Calculated properties

With PBE+D3(BJ), we obtain for HfSeTe in P2/m, No. 10 (-2.4% [100] uniaxial strain) an a of 6.282 angstrom, a lattice constant b of 3.797 angstrom, a length of lattice vector c of 6.571 angstrom, a mass density of 8.165 g/cc, a mean distance to the closest neighbouring atom of 2.732 angstrom and a smallest first-neighbour distance of tellurium of 2.856 angstrom.

As measured, unstrained FeNi (P4/mmm) has a = 2.533, c = 3.582 Å (diffraction). As measured, unstrained FeNi (tetrataenite, P4/mmm) has a density of 8.275 g/cm³ (calculated from cell). Calculations on L10 FeNi in P4/mmm, No. 123 (-3% [110] uniaxial strain) with GGA-PBEsol yield an a of 2.451 angstrom, a length of lattice vector c of 3.564 angstrom, a mass density of 8.896 g/cc, a mean distance to the closest neighbouring atom of 2.451 angstrom, a smallest first-neighbour distance of iron of 2.451 angstrom and a maximum first-shell bond length around iron of 2.513 angstrom.

Calculations on KLaNbO6Ru in F-43m, No. 216 (+3% [111] uniaxial strain) with GGA-PBEsol yield an a of 7.921 angstrom, a mass density of 6.261 g/cc, a mean distance to the closest neighbouring atom of 2.113 angstrom, a smallest first-neighbour distance of niobium of 1.962 angstrom, a maximum first-shell bond length around niobium of 1.986 angstrom and a mean transverse strain ε_trans of -0.852 %.

Calculations on Co2Rh2Ru2TaTi in Pmmm, No. 47 ((001) biaxial strain, ε = +2.4%) with GGA-PBEsol yield an a of 3.778 angstrom, a lattice constant b of 3.872 angstrom, a length of lattice vector c of 7.364 angstrom, a mass density of 11.63 g/cc, a mean distance to the closest neighbouring atom of 2.630 angstrom and a smallest first-neighbour distance of tantalum of 2.657 angstrom.

Calculations on Ge3Sn4 in C2/m, No. 12 with GGA-PBE yield an a of 13.45 angstrom, a lattice constant b of 4.368 angstrom, a length of lattice vector c of 6.738 angstrom, a mass density of 6.464 g/cc, a mean distance to the closest neighbouring atom of 2.925 angstrom and a conventional unit-cell parameter β of 115.9 degrees.

With LDA, we obtain for AgNaSe in P4/nmm, No. 129 ((001) biaxial strain, ε = +0.75%) an a of 4.162 angstrom, a length of lattice vector c of 7.045 angstrom, a mass density of 5.711 g/cc, a mean distance to the closest neighbouring atom of 2.783 angstrom, a smallest first-neighbour distance of silver of 2.726 angstrom and a maximum first-shell bond length around silver of 3.167 angstrom.

With GGA-PBE, we obtain for ordered PbSnSe0.5S0.5Te in Pm, No. 6 ((001) biaxial strain, ε = +1%) an a of 7.746 angstrom, a lattice constant b of 4.469 angstrom, a length of lattice vector c of 7.679 angstrom, a mass density of 6.759 g/cc, a mean distance to the closest neighbouring atom of 3.029 angstrom and a smallest first-neighbour distance of lead of 2.897 angstrom.

Calculations on ordered Hf0.25Ti0.75O2 in Cm, No. 8 ((010) biaxial strain, ε = +2.4%) with GGA-PBEsol yield an a of 12.73 angstrom, a lattice constant b of 3.727 angstrom, a length of lattice vector c of 6.792 angstrom, a mass density of 4.854 g/cc, a mean distance to the closest neighbouring atom of 1.880 angstrom and a smallest first-neighbour distance of hafnium of 1.974 angstrom.